{"formula": "PbCdTe2", "sg": "R3m", "xc": "DFT-PBE", "mean atomic volume [Å³ per atom]": 42.1}
{"formula": "TiO", "sg": "Fm-3m", "experiment": "volume = 9.89 Å³/atom (diffraction)", "xc": "DFT-PBE", "mean atomic volume [Å³ per atom]": 9.9}
{"formula": "HgCd2S2Se", "sg": "P3m1", "case": "-2.4% biaxial strain in the (0001) plane", "xc": "LAK", "energy difference ΔE with respect to the unstrained lattice [meV/atom]": 9.372, "average in-plane stress (tensile positive) [GPa]": -2.167}
{"formula": "MgFeO3", "sg": "R-3", "case": "+4.5% biaxial strain in the (0001) plane", "xc": "DFT-PBE", "magnetization M [μ_B/atom]": 0.40}
{"formula": "NbW₆", "sg": "Fmmm", "xc": "PET-OMat-S (machine-learned potential)", "remark": "without LO-TO splitting", "maximum zone-center phonon frequency (no LO-TO splitting) [cm⁻¹]": 224}
{"formula": "AsPS₄", "sg": "I-4", "xc": "DFT-PBE", "harmonic mean of the directional hole effective masses [m₀]": 0.734}
{"formula": "Ga₂AlP₃", "sg": "P3m1", "xc": "HSE06@PBE", "theoretical direct gap Eg,dir [eV]": 2.601}
{"formula": "zinc-blende GeC", "sg": "F-43m", "case": "-0.75% biaxial strain in the (110) plane", "xc": "GLLB-SC", "electron effective mass [m₀]": 0.33}
{"formula": "Na₂TaNbO₆", "sg": "Fm-3m", "xc": "revPBE", "remark": "doubtful: it includes the strain energy of another functional's geometry", "total energy with respect to the P4mm structure [meV/atom]": 4.73}
{"formula": "In₃Na₅O₄", "sg": "C2/m", "xc": "DFT-PBE", "unit-cell parameter a [angstrom]": 8.472, "lattice parameter b [angstrom]": 8.506, "c-axis lattice parameter [angstrom]": 6.515, "mass density [g/cc]": 3.871, "mean nearest-neighbor separation [angstrom]": 2.269, "lattice angle β of the conventional cell [degrees]": 107.0}
{"formula": "MnPTe₃", "case": "isolated sheet", "xc": "DFT (LDA)", "remark": "doubtful", "largest single-site spin moment (m_max) [μ_B]": 1.590}
{"formula": "Au", "experiment": "bulk modulus = 173.2 GPa (300 K)", "xc": "DFT (LDA)", "bulk modulus B0 [GPa]": 193}
{"formula": "Sn₂Ge₂SSe₃", "sg": "Pm", "case": "at 1.5 GPa", "xc": "WC", "theoretical Eg [eV]": 0.36}
{"formula": "InVC₂", "sg": "R3m", "xc": "DFT-PBE", "wavenumber of the lowest-lying optical phonon at the Brillouin zone centre (negative if imaginary) [cm⁻¹]": 130.3}
{"formula": "Ta2O5", "sg": "Pmmn", "xc": "DFT-PBE", "electron effective mass [m₀]": 0.47}
{"formula": "TaWS₂Se₂", "sg": "P3m1", "case": "-0.5% biaxial strain in the (0001) plane", "xc": "r2SCAN+D3(BJ)", "mean atomic volume [Å³ per atom]": 19.8}
{"formula": "tetragonal ZrO₂", "experiment": "volume = 11.16 Å³/atom (diffraction)", "xc": "DFT (LDA)", "mean atomic volume [Å³ per atom]": 10.7}
{"formula": "MoGeSi", "sg": "I4mm", "case": "+3% biaxial strain in the (001) plane", "xc": "DFT (LDA)", "mean atomic volume [Å³ per atom]": 14.5}
{"formula": "NaLiCl₂", "sg": "P4/mmm", "case": "-3% biaxial strain in the (001) plane", "xc": "WC", "energy difference ΔE with respect to the unstrained lattice [meV/atom]": 8.530, "average in-plane stress (tensile positive) [GPa]": -2.477}
{"formula": "Bi2Te3", "sg": "R-3m", "experiment": "electron mass = 0.58 m_e (tetradymite, density-of-states)", "xc": "PBE+D3(BJ)", "remark": "doubtful: the gap is so narrow that the bands may be inverted", "electron effective mass [m₀]": 0.08}
{"formula": "InGaAlSb3", "sg": "P3m1", "xc": "DFT (r2SCAN)", "remark": "doubtful: it includes the strain energy of another functional's geometry", "formation enthalpy [eV per atom]": -0.22}
{"formula": "VAl2Sn3", "sg": "C2221", "xc": "DFT-PBE", "largest single-site spin moment (m_max) [μ_B]": 1.040}
{"formula": "Ge₃Bi₂Te₆", "sg": "R3m", "xc": "rev-vdW-DF2", "electronic density of states near the Fermi level (within about 0.4 eV) [states/eV per atom]": 0.193}
{"formula": "rutile TiO₂", "case": "+3.6% shear strain between [110] and [001]", "experiment": "unstrained TiO2 (rutile, P42/mnm): smallest direct gap = 3.2 eV", "xc": "hybrid DFT (HSE06)", "theoretical direct gap Eg,dir [eV]": 3.294}
{"formula": "Mn3Fe9Co4", "sg": "Pmmm", "case": "+0.75% uniaxial strain along [001]", "xc": "SevenNet-l3i5 (machine-learned potential)", "energy difference ΔE with respect to the unstrained lattice [meV/atom]": 0.077, "σ_uniaxial (tensile > 0) [GPa]": 0.288}
{"formula": "HfGeSi₄Sb₈", "sg": "I-4", "xc": "MACE-MPA-0 (machine-learned potential)", "mean atomic volume [Å³ per atom]": 27.7}
{"formula": "rock-salt HfN", "sg": "Fm-3m", "experiment": "C44 = 150 GPa (rock salt), Poisson's ratio = 0.28 (sound velocity), Debye temperature = 421 K (B1, calorimetric, computed per mole of metal atoms only, low-temperature specific heat)", "xc": "DFT (LDA)", "elastic constant C44 [GPa]": 126.5, "isotropic Poisson ratio (VRH)": 0.261, "aggregate compressional wave velocity VP [km s⁻¹]": 6.163, "polycrystalline transverse sound velocity [km s⁻¹]": 3.505, "elastic Debye temperature θD [K]": 519.8}
{"formula": "VSnSe₄", "case": "isolated sheet, -1% uniaxial strain in its plane, at right angles to a shortest lattice vector", "xc": "DFT (r2SCAN)", "electronic density of states near the Fermi level (within about 0.2 eV) [states/eV per atom]": 0.367}
{"formula": "WRe₂S₃Se₃", "case": "isolated sheet, -2% biaxial strain in its plane", "xc": "DFT-PBE", "theoretical direct gap Eg,dir [eV]": 0.428}
{"formula": "Al₄AsSb₃", "sg": "R3m", "case": "+3% biaxial strain in the (0001) plane, other dimensions held", "xc": "DFT-PBE", "remark": "doubtful: the gap is so narrow that the bands may be inverted", "harmonic mean of the directional hole effective masses [m₀]": 0.419}
{"formula": "WMo3S4Se4", "sg": "P3m1", "xc": "r2SCAN+D3(BJ)", "unit-cell parameter a [angstrom]": 3.234, "c-axis lattice parameter [angstrom]": 25.35, "mass density [g/cc]": 6.623, "mean nearest-neighbor separation [angstrom]": 2.456, "shortest Mo–X distance (X in the first shell) [angstrom]": 2.407, "longest Mo bond length in the first coordination shell [angstrom]": 2.520}
{"formula": "LiTlMn4O10", "sg": "Pm", "xc": "DFT (r2SCAN)", "magnetization M [μ_B/atom]": 0.75}